At the GGA-PBE level, AlScN2 (space group P4/mmm) shows an average electron effective mass of 0.24 m_e.
According to GGA-PBEsol, In2Fe2CSe (space group P4mm) (+1.6% biaxial strain in the (001) plane) (remark: doubtful) has a lattice parameter c of 7.994 Å and a maximum first-shell bond length around indium of 3.683 Å.
At the GGA-PBE level, GaAlN2 (space group P3m1) (P3m1 order with 50% unlike pairs) shows a ΔE relative to the P3m1 ordered structure (33% unlike pairs) of 0.752 meV atom⁻¹.
At the AM05 level, Ba2ZrTiO6 (space group Fm-3m) (+1.5% uniaxial strain along [110]) (remark: doubtful: the result may have an error that comes from the set-up or the analysis) shows an average electron effective mass of 0.58 m_e.
According to PET-OMAD-S (machine-learned potential), GeSi3 (space group P-6m2) (+1.5% biaxial strain in the (11-20) plane, other dimensions held) has a strain energy of 5.774 meV atom⁻¹ and an average in-plane stress (tensile positive) of 2.897 GPa.
At the GGA-PBEsol level, tetragonal titanium hydride shows a near-Fermi-level density of states (DOS, window half-width ≈ 0.2 eV) of 0.381 states/eV per atom.
At the GGA-PBE level, Ba3PBi (space group P6_3/mmc) shows a lowest optical phonon frequency at Γ (imaginary shown as negative) of -28.24 1/cm.
At the r²SCAN+rVV10 level, Zn2InAlO5 (space group P63/mmc) (+2% biaxial strain in the (0001) plane) shows an atomic volume of 11.5 Å^3/atom.
Experiment gives WSe2 (P63/mmc) a volume of 20.15 Å³/atom (diffraction). At the rVV10 level, 2H-tungsten diselenide shows an atomic volume of 21.2 Å^3/atom.
At the LAK level, Sr2TiSnO6 (space group Fm-3m) (remark: doubtful) shows a directionally averaged hole effective mass (harmonic mean) of 1.147 m_e.
According to GGA-PBE, WMo2Ni2 (space group C2/m) (-2% uniaxial strain along [100]) has a near-Fermi-level density of states (DOS, window half-width ≈ 0.2 eV) of 0.626 states/eV per atom, a strain energy of 5.902 meV atom⁻¹ and an applied uniaxial stress (σ > 0 for tension) of -6.980 GPa.
At the PET-OMat-S (machine-learned potential) level, GeSi7C8 (space group P3m1) shows a lowest optical phonon frequency at Γ (imaginary shown as negative) of 95.46 1/cm.
At the GGA-PBEsol level, HfTi7Si7Ge (space group Pm) (at 1.5 GPa) shows a near-Fermi-level density of states (DOS, window half-width ≈ 0.4 eV) of 0.385 states/eV per atom.
According to rev-vdW-DF2, CdCoCl4 (space group C2/m) (-1.2% biaxial strain in the (100) plane) has a maximum first-shell bond length around cobalt of 2.447 Å and a strain along the (100) plane normal of 1.008 %.
At the PBE+D3(BJ) level, GeSi2O6 (space group C2) (remark: doubtful: it includes the strain energy of another functional's geometry) shows an enthalpy of formation of -2.41 eV per atom.
According to GGA-PBEsol, MgCdSn2O6 (space group R3) (+1% biaxial strain in the (0001) plane) has an atomic volume of 12.3 Å^3/atom.
According to r²SCAN, Ga6PAs5 (space group P3m1) has a lattice parameter a of 3.968 Å, a lattice parameter c of 19.64 Å, a volumetric mass density of 5.109 g/cm3, a nearest-neighbor distance averaged over all atoms of 2.427 Å, a minimum first-shell distance around As of 2.440 Å and a maximum first-shell bond length around arsenic of 2.464 Å.
At the MACE-MPA-0 (machine-learned potential) level, Nb6InPb (space group Pm-3) shows an enthalpy of formation of 0.04 eV per atom.
According to GGA-PBEsol, theta-alumina has a directionally averaged hole effective mass (harmonic mean) of 4.163 m_e.
According to SCAN, LiCuSb (space group P6_3mc) (remark: doubtful: it includes the strain energy of another functional's geometry) has an enthalpy of formation of -0.33 eV per atom.
According to r²SCAN, LiAlNb2O6 (space group Pmm2) (at 2 GPa) has a lattice parameter a of 2.962 Å, a lattice constant b of 9.578 Å, a lattice parameter c of 3.993 Å, a volumetric mass density of 4.628 g/cm3, a nearest-neighbor distance averaged over all atoms of 1.847 Å and a minimum first-shell distance around Li of 2.159 Å.
According to SevenNet-l3i5 (machine-learned potential), Hf3ZrTiN5 (space group Imm2) has an atomic volume of 11.5 Å^3/atom.
At the PET-OMAD-S (machine-learned potential) level, Al2Se2Te (space group R-3m) (remark: doubtful: it includes the strain energy of another functional's geometry) shows an enthalpy of formation of -0.63 eV per atom.
At the PET-MAD-S 1.6 (machine-learned potential) level, strontium diazenide (SrN2) (space group I4/mmm) (remark: without LO-TO splitting) shows a highest-frequency Γ mode without LO–TO splitting of 1515 1/cm.
According to r²SCAN+D4, lithium hydroxide (LiOH) (space group P4/nmm) (+2% biaxial strain in the (001) plane, other dimensions held) has a directionally averaged hole effective mass (harmonic mean) of 1.947 m_e, a strain energy of 1.378 meV atom⁻¹ and an average in-plane stress (tensile positive) of 1.746 GPa.
According to TPSS, Ta2TiN3 (space group P-6) (remark: doubtful: it includes the strain energy of another functional's geometry) has an enthalpy of formation of -1.32 eV per atom.
According to GGA-PBEsol, CdZn2S3 (space group P3m1) has a C33 of 132.2 GPa, a C44 of 22.54 GPa, a polycrystalline Poisson's ratio ν (Hill average) of 0.334, a polycrystalline longitudinal sound velocity of 4.871 km/s, a transverse wave speed cT in a polycrystalline solid of 2.430 km/s and a Debye temperature from elastic wave velocities of 294.5 K.
At the CHGNet 0.3.0 (machine-learned potential) level, ScTaPd6 (space group P4/mmm) (+1.5% uniaxial strain along [001]) shows an atomic volume of 15.9 Å^3/atom.
According to GGA-PBE, InGa3AlSb5 (space group R3m) (-2% biaxial strain in the (0001) plane) has an atomic volume of 30.4 Å^3/atom.
According to HSE, WRe3Se5Te3 (space group P3m1) has a magnetization M of 0.18 μB/atom.
In experiments on BN (F-43m), the volume is 5.91 Å³/atom (diffraction). According to rVV10, boron nitride (BN) (space group P-6m2) has an atomic volume of 9.1 Å^3/atom.
According to DFT-LDA, Hf2ZrNbSe8 (space group P-4m2) (remark: doubtful) has a near-Fermi-level density of states (DOS, window half-width ≈ 0.4 eV) of 0.369 states/eV per atom.